First-principles data

[PBE] ScGaSi₂O₇ in C2: crystal density = 3.808 g/cm^3, average nearest-neighbor distance = 1.714 angstrom, a-axis length = 6.415 angstrom, unit-cell edge length b = 8.395 angstrom, c-axis lattice parameter = 4.691 angstrom, conventional unit-cell parameter β = 102.4 °
[PBE+D3(BJ)] InB₇N₈ in Cm: crystal density = 2.774 g/cm^3, average nearest-neighbor distance = 1.493 angstrom, a-axis length = 16.90 angstrom, unit-cell edge length b = 2.539 angstrom, c-axis lattice parameter = 8.718 angstrom, conventional unit-cell parameter β = 104.4 °
[PBE] rock salt SnS: crystal density = 5.038 g/cm^3, average nearest-neighbor distance = 2.918 angstrom, a-axis length = 5.836 angstrom, ⟨d⟩ from the S site to its 6 NNs = 2.918 angstrom; vs measured: a = 5.8 Å (diffraction); SnS (orthorhombic, Pnma): density = 5.2 g/cm³
[PBEsol] YPtSb in F-43m, +2% biaxial strain in the (001) plane: crystal density = 9.453 g/cm^3, average nearest-neighbor distance = 2.851 angstrom, min. Sb–1NN distance = 2.851 angstrom, maximum first-shell Sb–neighbour separation r_max = 2.851 angstrom, ε⊥ (normal to the (001) plane) = -1.585 %
[rev-vdW-DF2] Pb₂SbAsTe₅ in P3m1: crystal density = 7.191 g/cm^3, average nearest-neighbor distance = 3.086 angstrom, a-axis length = 4.369 angstrom, c-axis lattice parameter = 17.45 angstrom, ⟨d⟩ from the Pb site to its 6 NNs = 3.224 angstrom
[PBE] pyrochlore Y₂Ge₂O₇ in Fd3̄m: crystal density = 5.747 g/cm^3, average nearest-neighbor distance = 2.000 angstrom, a-axis length = 10.02 angstrom, ⟨d⟩ from the Y site to its 2 NNs = 2.169 angstrom
[PBE] MgCu₂ in I4/mmm, uniaxial strain ∥ [100]: -3%: crystal density = 5.810 g/cm^3, average nearest-neighbor distance = 2.604 angstrom, min. Cu–1NN distance = 2.542 angstrom, mean transverse normal strain = 1.602 %; vs measured: unstrained MgCu2 (Fd-3m): density = 5.7924 g/cm³ (single crystal, 200 K)
[PBE] Sr₂OI₂ in Cmmm: crystal density = 4.649 g/cm^3, average nearest-neighbor distance = 2.913 angstrom, a-axis length = 6.166 angstrom, unit-cell edge length b = 13.80 angstrom, c-axis lattice parameter = 3.737 angstrom, ⟨d⟩ from the Sr site to its 2 NNs = 2.492 angstrom